First-principles data

- Ru2RhCo (#25): vdW-DF-C09 computed bandgap energy 0.00 eV
- Zn2Sc2O5 (#194), under biaxial strain of -2.25% in the (11-20) plane: PBE computed bandgap energy 2.44 eV
- ordered Sn0.5Ge0.5Pb3 (#111), under biaxial strain of +1.5% in the (001) plane: PBE computed bandgap energy 0.00 eV
- ordered CdCl1.5Br0.5 (#187): PBEsol computed bandgap energy 0.98 eV
- cubic perovskite strontium stannate: r2SCAN (remark: doubtful: two programs disagree under PBEsol) computed bandgap energy 2.15 eV; vs measured: SrSnO3 (Pnma): band gap 4.1 eV
- Mg2Zn3S4Se (#160), lattice parameters set to Cd2Zn3S4Se values: r2SCAN computed bandgap energy 2.12 eV
- K2CO3 (P63/mmc), +3% uniaxial strain along [0001], other dimensions held: HSE06@PBE computed bandgap energy 4.93 eV
- kesterite Ag2ZnSiSe4, uniaxial strain ε = -1% along [100]: PBEsol+D3(BJ) computed bandgap energy 0.67 eV
- CePbGa2O6 (#155), uniaxial strain ε = -1.5% along [0001]: PBE computed bandgap energy 0.45 eV
- Cd5Se2Te3 (I-4m2), +2.4% shear strain between [110] and [001]: RPBE computed bandgap energy 0.68 eV; vs measured: unstrained CdSe0.4Te0.6 (alloy): band gap 1.32 eV (minimum of gap versus composition)
- ilmenite-type lithium tantalate, +5.4% [11-20]/[0001] shear strain: PW91 computed bandgap energy 4.45 eV; vs measured: unstrained LiTaO3 (R3c): band gap 4.7 eV
- tetragonal perovskite potassium niobate: r²SCAN+D3(BJ)-ATM computed bandgap energy 2.01 eV
- Li2TaNbO6 (P4/mmm): PBEsol (remark: doubtful) computed bandgap energy 1.57 eV
- InGaAl4N6 (#8): PBEsol computed bandgap energy 2.37 eV
- Ga2AlAs3 (I-4m2): GW (G₀W₀@PBE) computed bandgap energy 1.71 eV
- SnWO5 (#107): WC computed bandgap energy 1.75 eV